| Compound | Space group | Case | Method | Result | measured |
|---|---|---|---|---|---|
| ordered Hf0.5Zr0.5Ge | R-3m | using the HfTiGe2 cell parameters | DFT (PBEsol) | DOS within ~0.2 eV of EF 0.224 states/eV per atom; avg. Fermi velocity vF 4.879 10⁵ m/s; polarization-averaged intraband plasma energy 2.864 eV; bare in-plane plasma frequency ωp,ab 2.696 eV; ħω_p,c 3.172 eV; directionally averaged resistivity–mean free path product 33.02 10⁻¹⁶ Ω m² | - |
| layered lithium niobite | - | - | DFT (PBEsol) | volume per atom 9.4 Å³/atom | volume 9.66 Å³/atom (diffraction) |